At the AK13 level, B-tantala shows a computed largest E_g near the Fermi energy of 3.744 eV and a computed occupied-unoccupied gap of 3.744 eV. As measured, Ta2O5 (phase not stated) has a band gap of 4.0 eV. At the LDA (VWN) level, Sc₂InAlC in P4/mmm shows a density of electronic states g(E) within roughly 0.4 eV on either side of the Fermi level of 0.287 states/eV per atom. According to HSE06, Ba₃Y₂MoO₉ in P3̄m1 has a computed largest E_g near the Fermi energy of 3.174 eV and a computed occupied-unoccupied gap of 3.174 eV. At the WC level, In₃Au₂Sb₂P₃ in Cm shows a computed band-gap energy of 0.00 eV. At the PBEsol level, the (001) surface of CoCrP2 in P21/m (17.3 Å film) shows a surface energy per unit area of 2.24 J/m^2. At the r2SCAN+D3(BJ) level, a neutral vanadium antisite on the tungsten site in VNbW₂O₁₀ in P4mm (calculated in a cell of 28 atoms) shows a computed largest E_g near the Fermi energy of 1.536 eV and a computed occupied-unoccupied gap of 0.000 eV. According to BEEF-vdW, the (010) surface of NbMo5 in C2/m (4.5 Å film) has a workfunction of 4.55 eV. According to r2SCAN, a (010)-cut slab of Sc₂ZrNiAu₂Al₃ (film thickness ca. 12 Å, Miller–Bravais indices {10-10} in the hexagonal parent, Ag substitution at the outermost Au positions) has a density of electronic states g(E) within roughly 0.2 eV on either side of the Fermi level of 0.707 states/eV per atom. According to PBEsol, Se_O in BaCuO₂ (barium cuprate) in P4/mmm (site fraction 1/16) has a substitution energy E_sub of 3.16 eV. According to PBEsol, a (1 1 0)-oriented Cd₂OSe surface in I4̄2d (3.9 Å thick layer) has an IP of 5.92 eV. At the GAM level, a neutral Ga vacancy (site 2 of 8) in Ga8P7As in P1 (32-atom cell) (remark: doubtful: the moment doesn't fit the electron count, so bands are partly filled on this k-mesh) shows a M_tot per cell of 1.457 μB and a highest spin moment of any atom of 0.252 μB. At the EAM (force field) level, Co₃Ag₂Cu₃ in P3m1 shows an elastic stiffness coefficient c44 of 31.02 GPa and a Poisson's ratio (Hill) of 0.368. According to r2SCAN, Vac_Zn⁰ (site 3 of 7) in ordered Mg₀.₁₂₅Zn₀.₈₇₅S₀.₈₇₅Te₀.₁₂₅ in P1 (32-atom supercell, elemental reference states) has a formation energy of 2.63 eV. At the PBEsol level, Pb_Sn⁰ in PbSnSeTe in P2/m (32-atom supercell, elemental reference states) shows a formation energy of -0.19 eV. According to r2SCAN, a (1 1 0)-oriented Ba₅Mg surface in P4/mmm (12.3 Å thick layer) has a density of electronic states g(E) within roughly 0.2 eV on either side of the Fermi level of 1.508 states/eV per atom. At the MS0 level, MoGe₅N₈ in Pmma (dopants close together) (remark: doubtful: the moment doesn't fit the electron count, so bands are partly filled on this k-mesh) shows a M_tot per cell of 1.333 μB and a highest spin moment of any atom of 0.568 μB. At the r2SCAN level, Vac_Zr⁰ (3-fold site) in Zr₃C₂S in P6₃/mmc (48-atom supercell, elemental reference states) shows a formation energy of 4.80 eV. According to r2SCAN, a (0 1 0)-oriented Zr₂Ta₃Ge₄ surface in P2₁/c (13.9 Å thick layer) has a surface energy per unit area of 2.21 J/m^2. At the HSE06+D3 level, an ultrathin sheet of GaBNP in C2/m (3 monolayers) shows an electron affinity of 3.70 eV. At the HSE06 level, the (100) surface of Zr2TiN in Immm (6.6 Å film) shows a computed band-gap energy of 0.00 eV. According to HSE06, Zr_W in ordered W₀.₅Mo₀.₅GeSi in Amm2 (site fraction 1/6) has a substitution energy E_sub of 0.06 eV. At the HSE06 level, Ca₃EuP₂Br₂ in Pm shows a total magnetic moment per atom of 0.88 Bohr magnetons per atom. According to HSE06, BaAl2Se2Te2 in Cccm has a computed band-gap energy of 2.90 eV. At the PET-MAD-S 1.6+D3(BJ) (machine-learned potential) level, InTe (indium monotelluride) in C2/m shows a K_0 of 25 GPa. As measured, InTe (I4/mcm) has a bulk modulus of 28.7 GPa (high-pressure diffraction). According to PET-MAD-S 1.6 (machine-learned potential), Pb_Al in Hf₂ZrAl in P4/mmm (site fraction 1/8) has a substitution energy E_sub of 0.33 eV. At the HSE06 level, Mg₃Gd in Fm3̄m (remark: not the ground state) shows a density of electronic states g(E) within roughly 0.4 eV on either side of the Fermi level of 0.355 states/eV per atom, a spin polarization P close to the Fermi level of 10.44 % and a highest spin moment of any atom of 7.007 μB. At the r2SCAN+rVV10 level, Ga_Zn in Cu₄ZnAl in C2/m (site fraction 1/6) (remark: doubtful) shows a density of electronic states g(E) within roughly 0.4 eV on either side of the Fermi level of 0.252 states/eV per atom. According to MACE-MPA-0 (machine-learned potential), a (0 0 1)-oriented Gd₂CoAl₄Ge₂ surface in I4/mmm (9.7 Å thick layer) has a surface energy per unit area of 0.63 J/m^2. At the optB88-vdW level, MnI₄ in P1̄ (remark: doubtful: the moment doesn't fit the electron count, so bands are partly filled on this k-mesh) shows a highest spin moment of any atom of 3.201 μB. At the PET-OMat-S (machine-learned potential) level, LaRu₂Si₂N in I4/mmm shows a shear modulus (VRH average) of 55.26 GPa, a modulus of elasticity (Hill average) of 149.2 GPa, an elastic stiffness coefficient c11 of 220.2 GPa, an elastic stiffness coefficient c12 of 111.1 GPa, an elastic stiffness coefficient c13 of 148.2 GPa and an elastic stiffness coefficient c33 of 257.6 GPa. According to LDA, Cl substituting for S (3-fold site) in MgTi4S8 in R-3m (1 in 32) has a density of electronic states g(E) within roughly 0.4 eV on either side of the Fermi level of 0.502 states/eV per atom. At the vdW-DF-cx level, a (112̄0)-oriented CsRbAuCl surface in R3m (14.4 Å thick layer) (remark: doubtful: it includes the strain energy of another functional's geometry) shows a surface energy per unit area of 0.32 J/m^2.